r2SCANh predicts that Ca2AlBiO6 (I4/m, No. 87) (in the Sr2AlBiO6 lattice) has a calculated Eg (direct) of 2.314 eV.
HISS predicts that SiO2 (Ibam, No. 72) has a calculated Eg (direct) of 8.919 eV. In the lab, SiO2 (P42/mnm) shows an optical gap of 8.75 eV (single crystal, 290 K, optical absorption threshold).